1. cubic In₄As₃P (P4̄3m): r²SCAN+rVV10 mass per unit volume 5.41 g/cc, formation energy with respect to competing phases 3 meV per atom, cohesive energy 3.26 eV/atom
2. tetragonal Sc₂CoIn (P4/mmm): r2SCAN meta-GGA modulus of elasticity in shear 53 GPa, modulus of elasticity 131 GPa
3. tetragonal LaBiO₂I₂ (P4mm): optB86b-vdW mass per unit volume 6.90 g/cc, formation energy with respect to competing phases 20 meV per atom
4. orthorhombic YPdAg (Cmcm): r2SCAN meta-GGA mass per unit volume 8.21 g/cc, formation energy with respect to competing phases -3 meV per atom, cohesive energy 4.34 eV/atom, DOS at EF 0.49 per eV per atom
5. monoclinic Cu₂RhO₅ (C2/c), (101̄) slab: r2SCAN meta-GGA r2SCAN E_ads(H₂, molecular) -0.07 eV
6. La2Ni4CuGe3 (P4mm), (103) surface: r2SCAN meta-GGA surface energy per unit area 1.11 J m-2
7. trigonal Mg₄CdSe₅ (P3m1), (112̄0) slab: r²SCAN+rVV10 surface energy per unit area 0.57 J m-2
8. tetragonal CdGa₂GeN₄ (I4̄2m): r2SCAN meta-GGA mass per unit volume 6.48 g/cc, formation energy with respect to competing phases 47 meV per atom, cohesive energy 4.06 eV/atom
9. orthorhombic NbPd₆Ag (Cmmm), (201) slab: r2SCAN meta-GGA surface energy per unit area 1.69 J m-2
10. Sc4RhIn3 (Im-3m), (211) surface: r2SCAN meta-GGA surface energy per unit area 1.12 J m-2
11. cubic copper(I) tetracyanoborate (CuBC₄N₄) (P4̄3m): r2SCAN meta-GGA V/N 15.6 Å^3/atom
12. orthorhombic silver aluminate (AgAlO₂) (Pna2₁): r2SCAN meta-GGA V/N 12.7 Å^3/atom; vs experiment: volume = 12.73 Å³/atom (diffraction)